According to DFT (PBE), HgHfNSb (P3m1) has a density of 8.222 g/cm³, a mean distance to the nearest neighbour of 2.301 Å, a lattice constant a of 4.426 Å, a lattice constant c of 6.130 Å and a mean distance from the Hf site to its first shell of neighbours of 1.905 Å.
According to PET-OMat-S (machine-learned potential), CaMnO2 (C2/m) (-1.6% (001) biaxial strain) has a volume of 12.4 Å³/atom.
According to RPBE, CoCu3 (Pmm2) (remark: doubtful) has a mean Fermi velocity of 2.864 10⁵ m/s.
According to PET-OMat-S (machine-learned potential), BiCuSeO (P4/nmm) (at 10 gigapascals) (remark: without LO-TO splitting) has a highest zone-center phonon frequency of 458 cm-1.
According to DFT (PBEsol), CaAl2HfO6 (I-42m) (lattice fixed to that of PbAl2HfO6) has a mean distance to the nearest neighbour of 1.989 Å and a mean distance from the Ca site to its 20 nearest neighbours of 2.886 Å.
At the SCAN level, rock-salt NaCl (Fm-3m) shows a volume of 21.7 Å³/atom. In experiments on it, the volume is 21.99 Å³/atom (293 K, diffraction).
According to PET-MAD-S 1.6+D3(BJ) (machine-learned potential), chalcopyrite AgGaSe2 (+1.5% (001) biaxial strain) has an energy relative to the unstrained cell of 1.656 meV/atom and a mean in-plane stress, positive in tension of 0.723 GPa.
At the DFT (PBE) level, Pb2TiSnO6 (P4/mmm) (at 2.5 GPa) shows a lattice constant a of 4.039 Å, a lattice constant c of 8.022 Å, a density of 8.590 g/cm³, a mean distance to the nearest neighbour of 2.146 Å and a mean distance from the Ti site to its 6 nearest neighbours of 1.989 Å.
According to PET-MAD-S 1.6 (machine-learned potential), SrTiZn6Ge3 (P-6) has a volume of 17.4 Å³/atom.
According to SevenNet-0 (machine-learned potential), Li2PdH2 (I4/mmm) has a volume of 10.0 Å³/atom.
According to DFT (PBE), InAuO (Cmme) has a formation energy of -0.32 eV/atom.
According to DFT (PBEsol), VWN2 (P-6m2) has a density of 11.72 g/cm³, a mean distance to the nearest neighbour of 2.110 Å, a lattice constant a of 2.806 Å, a lattice constant c of 5.460 Å and a mean distance from the V site to its 6 nearest neighbours of 2.102 Å.